Simulation summary

## antiperovskite CNi3Zn
r2SCAN meta-GGA results
volume: 10.4 Å³/atom

## Al2B2Si (Pnma)
r2SCAN meta-GGA results
volume: 12.4 Å³/atom

## ordered SbTe0.5S2.5 (Cmcm)
HSE06+D3 results
volume: 28.4 Å³/atom

## CuSe2 (Pnnm)
vdW-DF-cx results
volume: 19.2 Å³/atom
measured: volume = 19.43 Å³/atom (diffraction)